W4S5Se3 (P3m1) by PET-OMAD-S+D3(BJ) (machine-learned potential) -> atomic volume 17.4 Å^3/atom
Ba1 Mn1 Sb2 (I4/mmm, #139), under uniaxial strain of +0.75% in the [110] direction by PBEsol -> atomic volume 28.8 Å^3/atom; vs observed: unstrained Ba1 Mn1 Sb2 (I4/mmm): volume 31.22 Å³/atom (diffraction)
ordered Hf0.5Zr0.5O2 (I41/a, #88) by MACE-MPA-0 (machine-learned potential) -> atomic volume 11.5 Å^3/atom
SrCaS2 (P4/mmm) by r2SCAN -> atomic volume 25.5 Å^3/atom
ordered Sc0.25Al0.75N (Pm, #6) by PET-MAD-S 1.6 (machine-learned potential) -> atomic volume 11.3 Å^3/atom
SnSiO4 (C2221) by MACE-MPA-0 (machine-learned potential) -> atomic volume 17.9 Å^3/atom
Au4 Ba1 Bi2 (R-3m, #166), (0001) biaxial strain, ε = -2% by PBE -> atomic volume 27.8 Å^3/atom
BaSr2Cl6 (P-6), -4.5% biaxial strain in the (0001) plane by PBEsol -> atomic volume 24.5 Å^3/atom